Computed values

MgAg₂SiSSe₃(010) slab (space group Cm), 16.2 Å thin film by N12-SX => calculated band gap 2.4 eV
SrAu₈Ag₃ (space group Cm), Zn_Ag (next to 3 Ag, 12 Au and 1 Sr), site fraction 1/9 by DFT (PBEsol) => density of states within about 0.4 eV of the Fermi level 0.255 states/eV per atom
MgCd₂SSe₂(100) slab (space group Cmc2₁), 18.9 Å thin film by BEEF-vdW => calculated band gap 1.8 eV
HfAu₅(110) slab (space group C2/m), 14.4 Å thin film by DFT (PBEsol) => surface energy 1.5 J/m²
YRh₂Bi₂ (space group Pmmn), neutral v_Bi (10-fold site), supercell of 30 atoms by r2SCAN meta-GGA => density of states within about 0.4 eV of the Fermi level 0.552 states/eV per atom
La₃ScO₆ (space group Amm2), neutral Sc_La (site 2 of 2), supercell of 30 atoms by HSE06 hybrid DFT => calculated widest gap near the Fermi level 4.872 eV, calculated gap between filled and empty levels 4.872 eV
Ti₃In (space group Pm3̄n), neutral Ti_In, supercell of 32 atoms by DFT-LDA => density of states within about 0.4 eV of the Fermi level 1.419 states/eV per atom
WVS₃Se (space group P3m1), P_S (site 1 of 6), site fraction 1/18 by HSE06+D3(BJ) => density of states within about 0.4 eV of the Fermi level 0.118 states/eV per atom, spin polarisation near the Fermi level -0.30 %, net spin moment of the cell 6.083 μB, largest spin moment on one atom 1.060 μB
CaIn₂TiO₆ (space group R3), Hg_In (site 2 of 2), site fraction 1/14 by r²SCAN+D3(BJ)-ATM => net spin moment of the cell 1 μB, largest spin moment on one atom 0.165 μB
Ca₂MnBiO₆(010) slab (space group C2/m), 8.3 Å thin film by r²SCAN+rVV10 (remark: not the ground state) => surface energy 1.3 J/m²
ScCuGe (space group P-62m), (10-10) surface, 16.7 Å film by r²SCAN+SOC (remark: doubtful: it includes the strain energy of another functional's geometry) => surface energy 1.8 J/m²
Ga2AlPSb2 (space group P1), neutral Al-on-Ga antisite (site 2 of 4), 36-atom cell by HSE06 hybrid DFT => calculated widest gap near the Fermi level 0.962 eV, calculated gap between filled and empty levels 0.962 eV
Sr2NbN3 (space group C2/c) by r²SCAN+SOC => calculated band gap 2.8 eV
Ru3Pd3Al5Ga (space group Cmm2) by PET-OMAD-S (machine-learned potential) => shear modulus (Hill average) 88.21 GPa, Young's modulus (Hill average) 227.1 GPa, highest zone-centre vibration of the computed cell 380.1 cm⁻¹, energy of mixing from RuPdGa2 and RuPdAl2 in the P4/mmm structure -1.689 meV/atom, Poisson's ratio (Hill average) 0.287, longitudinal speed of sound in a polycrystal 5.911 km/s
Ba₂MgRuO₆ (space group Fm3̄m), Os_Ru, site fraction 1/4 by r2SCAN meta-GGA (remark: not the ground state; doubtful) => substitution energy -1.5 eV
As₂S₃ (space group C2) by rev-vdW-DF2 => formation energy -0.2 eV per atom [experiment: As2S3 (P21/c): formation enthalpy -91.61 kJ/mol (298 K, fluorine bomb calorimetry)]